Computed values

| Crystal | Space group | Case | experiment | Method | Remark | Result |
|---|---|---|---|---|---|---|
| VTaC2 | R-3m | neutral Ta vacancy, 28-atom cell, from the pure elements | - | GGA-PBE | - | energy of formation 4.18 eV |
| orthorhombic Cl6 Cs2 Ge1 Hg1 | Amm2 | - | - | PBE+D3(BJ) | - | DOS within ~0.4 eV of E_F 0.046 states/eV per atom |
| brookite TiO2 | Pbca | (010) surface, 13.8 Å film | TiO2 (anatase, I41/amd): ionisation energy = 7.3 eV (valence band maximum relative to vacuum) | LDA | - | VBM depth below vacuum 8.09 eV |
| (111) Au surface | - | 11.8 Å slab | - | PBEsol+D3 | - | DOS within ~0.2 eV of E_F 0.254 states/eV per atom |
| (101̄0) hexagonal Lu1 S1 surface | P6₃/mmc | 18.8 Å slab | - | r²SCAN | - | surface energy σ 0.97 J m-2 |
| (0001) Ru surface | - | 10.6 Å slab | - | r²SCAN | doubtful: it includes the strain energy of another functional's geometry | surface energy σ 2.80 J m-2 |
| rhombohedral Hf1 S6 Sn2 | R3̄ | - | - | PET-OMat-S+D3(BJ) (machine-learned potential) | - | polycrystalline shear modulus in the Voigt-Reuss-Hill approximation 23.52 GPa; Young's modulus (Voigt–Reuss–Hill average) 59.26 GPa; stiffness matrix element C11 122.5 GPa; stiffness matrix element C12 38.22 GPa; stiffness matrix element C13 15.55 GPa; stiffness matrix element C33 43.08 GPa |
| trigonal Cu1 I1 | P3m1 | 2D slab, 1-layer slab | bulk Cu1 I1 (sphalerite, F-43m): band gap = 3.06 eV (298 K) | PBE+D3(BJ) | - | calculated E_g (direct) 2.047 eV |
| Pd | Fm-3m | Ru substituting for Pd, 1 in 27 | - | GGA-PBEsol | - | ΔE_sub 0.65 eV |
| tetragonal Ca2 Cr1 O8 W1 | I4̄m2 | - | - | GGA-PBE | - | volume 14.9 Å³/atom |
| rhombohedral Bi2 Ge1 Te4 | R3̄m | - | band gap = 0.2 eV | r²SCAN | - | calculated bandgap 0.74 eV |
| (010) orthorhombic Al4 Ni1 Ti1 surface | Amm2 | 3.9 Å slab | - | GGA-PBEsol | - | surface energy σ 1.60 J m-2 |
| (010) orthorhombic O5 Ta2 surface | Cmmm | 6.6 Å slab | - | RPBE | - | VBM depth below vacuum 5.32 eV |
| (110) cubic InN surface | - | 7.1 Å slab | - | LDA | - | VBM depth below vacuum 5.63 eV |
| θ-Al2O3 | C2/m | (100) surface, 11.6 Å film | Al2O3 (phase not stated): mean surface energy = 0.905 J/m² (face) | PBEsol+D3 | doubtful: it includes the strain energy of another functional's geometry | surface energy σ 1.24 J m-2 |
| B3 AlP | - | cadmium-on-aluminum substitution (Cd_{Al}), substituted fraction x = 1/27 | undoped AlP (F-43m): band gap = 2.45 eV (300 K, indirect absorption edge) | GGA-PBE | - | calculated maximum gap around the Fermi energy 1.471 eV; calculated E_LUMO − E_HOMO 0.000 eV |
| monoclinic Ge1 Pd1 Pt1 Si1 | P2₁/m | - | - | GGA-PBE | - | ΔE_f -0.56 eV/atom |
| (010) monoclinic Ge1 O6 Te2 surface | P2₁/c | 6.9 Å slab | - | PBE+D3 | - | VBM depth below vacuum 6.44 eV |
| (100) monoclinic Ge2 Ni1 Ru1 surface | P2₁ | 14.3 Å slab | - | GGA-PBE | - | surface energy σ 1.40 J m-2 |
| orthorhombic Ca2 Cd1 F8 Mg1 | Pmm2 | - | - | PET-MAD-S 1.6+D3(BJ) (machine-learned potential) | - | ΔE_f -3.70 eV/atom |
| (112̄0) trigonal Ge3 Si1 Sn2 surface | P3m1 | slab thickness 8.4 Å, H-passivated | - | GGA-PBEsol | - | VBM depth below vacuum 4.51 eV |
| (010) orthorhombic Pd1 Pt1 Si2 surface | Pmn2₁ | 11.1 Å slab | - | PET-OMAD-S (machine-learned potential) | - | surface energy σ 1.66 J m-2 |
| monoclinic Nb1 O8 Ta1 V1 W1 | Pm | - | - | r²SCAN | - | net spin moment 0.23 μ_B/atom |
| (001) orthorhombic Cr1 Si6 Ti2 surface | C222 | 12.9 Å slab | - | GGA-PBE | doubtful | calculated bandgap 0.00 eV |
| monoclinic Al3 As2 Ga2 P3 | Cm | - | - | TPSS | - | calculated maximum gap around the Fermi energy 1.299 eV; calculated E_LUMO − E_HOMO 1.299 eV |
| orthorhombic Co4 Cu5 Pt3 | Pmm2 | - | - | r²SCAN | doubtful: it includes the strain energy of another functional's geometry | ΔE_f 0.03 eV/atom |
| tetragonal Ta1 V2 | I4₁/amd | hafnium-on-vanadium substitution (Hf_{V}), doped with 25% hafnium and biaxially strained by -1.5% in the (001) plane | - | r²SCAN | doubtful: the average over energy may be far from the value at the Fermi level itself, and can even change the other way | DOS within ~0.4 eV of E_F 1.090 states/eV per atom |
| Mg2Be4P3N | Cm | - | - | PET-OMAD-S (machine-learned potential) | - | largest normal-mode wavenumber at the simulation cell's Brillouin-zone center 682.1 cm^-1; ΔH_mix relative to MgBe₂N₂ (P3̄m1) and MgBe₂P₂ (P3̄m1) 159.5 meV atom⁻¹ |
| tetragonal As1 Cs1 Fe2 Si1 | I4mm | - | - | MACE-MPA-0 (machine-learned potential) | - | ΔE_f -0.10 eV/atom |
| TiPtSi2 | Pmn21 | (100) surface, 8.1 Å film | - | GGA-PBEsol | doubtful: it includes the strain energy of another functional's geometry | surface energy σ 1.34 J m-2 |
| trigonal Mo1 S2 Se2 W1 | P3m1 | arsenic-on-selenium substitution (As_{Se}) (next to 3 W), substituted fraction x = 1/8 | - | GGA-PBEsol | doubtful: it includes the strain energy of another functional's geometry | ΔE_sub 1.50 eV |
| Na2TaNbO6 | R3 | - | - | GGA-PBE | doubtful | hole conductivity effective mass (directional harmonic mean) 4.364 mₑ |